At the DFT-r2SCAN level, Al2PNbO8 in Cmmm shows a hole eff. mass (directional harmonic avg.) of 1.866 m_e.
At the DFT-r2SCAN level, ZrMo2O8 in Pmn21 (+2% uniaxial strain along [001]) shows a static dielectric constant κ of 12.0.
At the PET-OMAD-S (machine-learned potential) level, Ge3 Si2 Sn1 in Cm (+1% biaxial strain in the (001) plane) (remark: without LO-TO splitting) shows a highest phonon wavenumber at q = 0 (without LO–TO splitting) of 439 1/cm.
At the r²SCAN+rVV10 level, S2 Se3 Te1 Ti3 in P3m1 shows an average DOS within approximately ±0.2 eV of the Fermi level of 0.280 states/eV per atom, an arithmetic mean of the Voigt and Reuss shear moduli of 24.58 GPa, a Young's modulus (Voigt–Reuss–Hill average) of 60.23 GPa, an elastic stiffness c11 of 116.3 GPa, an elastic stiffness c12 of 27.49 GPa and an elastic stiffness c13 of 11.50 GPa.
According to PBEsol+D3(BJ), Na2CuGaF6 (sodium copper gallium fluoride) in C2/m has an electron effective mass m* of 0.75 m_e.
At the PBEsol+SOC level, the Zn-Pt-Co-Ni compound Zn3Pt6CoNi2 in C2/m (on the lattice of Mg3Pt6CoNi2) shows a magnetization M of 0.31 μ_B/atom.
At the DFT (LDA) level, Br1 H4 I1 Li2 O2 in Pmm2 (+0.5% uniaxial strain along [001]) shows an average volume per atom of 12.9 Å³/atom.
According to TASK, KIrS2 (potassium iridium sulfide) in R3m has an electron effective mass m* of 0.57 m_e.
According to DFT-r2SCAN, tetragonal zircon BiVO4 in I41/amd (+2.25% biaxial strain in the (001) plane) (remark: without LO-TO splitting) has a highest phonon wavenumber at q = 0 (without LO–TO splitting) of 859 1/cm. Measurements on unstrained BiVO4 (I41/amd) find a highest zone-centre phonon of 858 cm⁻¹ (Raman).
At the r²SCAN+D3(BJ) level, tellurobismuthite (bismuth telluride) (-2.4% uniaxial strain along [1-100]) shows a computed bandgap energy of 0.72 eV. Experimentally, unstrained Bi2Te3 (R-3m) has a band gap of 0.15 eV (0 K).
At the DFT-r2SCAN level, Ge1 Si3 in P-4m2 (at 2 GPa) (remark: doubtful: two programs disagree under PBEsol) shows a c-axis lattice thermal conductivity at 300 K of 80.70 W/m·K. In the lab, Si0.75Ge0.25 (alloy, amorphous) shows a thermal conductivity of 0.76 W/(m K) (film, differential 3-omega).
According to DFT (LDA), RbCl3 (rubidium chloride) in R-3m has a ΔHf of -1.19 eV atom⁻¹.
At the DFT-HSE06 level, Al3N2P in Imm2 (-0.8% biaxial strain in the (001) plane) shows a computed minimum direct band gap of 0.381 eV.
According to HISS, H2 I4 K1 Rb1 in I222 has a wavenumber of the lowest-lying optical phonon at the Brillouin zone centre (negative if imaginary) of 24.96 1/cm.
At the DFT-PBEsol level, Ba2SrRuO6 (barium strontium ruthenium oxide) in I4/m (remark: not the ground state) shows a wavenumber of the lowest-lying optical phonon at the Brillouin zone centre (negative if imaginary) of 23.54 1/cm.
At the DFT-PBEsol level, Al2PAs in P3m1 (-2.4% biaxial strain in the (0001) plane) (remark: without LO-TO splitting) shows a highest phonon wavenumber at q = 0 (without LO–TO splitting) of 434 1/cm.
At the r²SCAN+rVV10 level, Se3 Sn1 Te3 Zr2 in P3m1 shows a wavenumber of the lowest-lying optical phonon at the Brillouin zone centre (negative if imaginary) of 14.60 1/cm.
According to r²SCAN+D4+SOC, Ag2 S3 Sb2 Se3 in Cm (remark: doubtful: it includes the strain energy of another functional's geometry) has a mixing enthalpy with respect to Cmcm AgSbSe3 and Cmcm AgSbS3 of 8.523 meV/atom.
At the SevenNet-l3i5 (machine-learned potential) level, Cd1 Li2 Se1 Si1 Te3 in Cm (remark: without LO-TO splitting) shows a highest phonon wavenumber at q = 0 (without LO–TO splitting) of 371 1/cm.
At the DFT (LDA) level, gamma-molybdenum monocarbide (+3% biaxial strain in the (10-10) plane) shows an average DOS within approximately ±0.2 eV of the Fermi level of 0.222 states/eV per atom, an average vF of 5.282 10⁵ m/s, an energy relative to the unstrained structure of 45.30 meV/atom and a mean in-plane stress σ∥ (positive = tensile) of 23.16 GPa.
At the PET-MAD-S 1.6 (machine-learned potential) level, In2GaAl2P5 in R3m shows an average volume per atom of 22.5 Å³/atom.
According to DFT-HSE06, Zr2Ti2GeSi in P4mm (+1% biaxial strain in the (001) plane) (remark: without LO-TO splitting) has a highest phonon wavenumber at q = 0 (without LO–TO splitting) of 347 1/cm.
According to DFT (LDA), Br1 In1 O4 Sb2 in P4/mmm has an average volume per atom of 14.9 Å³/atom.
According to PET-MAD-S 1.6 (machine-learned potential), SrHfIrAl in F-43m has a ΔHf of -0.15 eV atom⁻¹.
At the DFT-HSE06 level, rock-salt yttrium nitride in Fm-3m (+0.5% biaxial strain in the (001) plane) shows a density ρ of 5.833 g cm⁻³, a mean nearest-neighbour distance of 2.434 angstrom, a minimum distance from Y to its nearest neighbors of 2.434 angstrom, a maximum distance from Y to its first-shell neighbors of 2.453 angstrom and an εzz (z normal to the (001) plane) of -0.267 %. Experimentally, unstrained YN (Fm-3m) has a density of 5.89 g/cm³ (X-ray density).
At the optB88-vdW level, hexagonal CsMgCl3 in P63/mmc shows a computed bandgap energy of 5.25 eV. Experimentally, CsMgCl3 (P63/mmc) has a band gap of 8.5 eV.
According to PET-MAD-S 1.6 (machine-learned potential), the V-Ta-Al compound VTaAl6 in P4/mmm has a ΔHf of -0.35 eV atom⁻¹.
According to DFT (LDA), zinc-blende BeS in F-43m (+1.5% biaxial strain in the (110) plane, other dimensions held) has a computed bandgap energy of 2.91 eV. In the lab, unstrained BeS (F-43m) shows a band gap of 5.5 eV.
According to DFT-HSE06, YVCu2Te4 in P2/m has a ΔHf of -0.80 eV atom⁻¹.
At the DFT-HSE06 level, Ag3PS4 in Pmn21 (+1% biaxial strain in the (001) plane) shows a computed bandgap energy of 2.20 eV. In experiments on unstrained Ag3PS4 (Pmn21), the band gap is 2.43 eV (powder, diffuse reflectance).
At the AM05 level, Ba1 I6 K1 Rb1 Sn1 in R3 shows a hole eff. mass (directional harmonic avg.) of 1.152 m_e.
At the DFT-PBEsol level, the Ti-Mn compound Ti4Mn in I4/m shows a computed bandgap energy of 0.00 eV.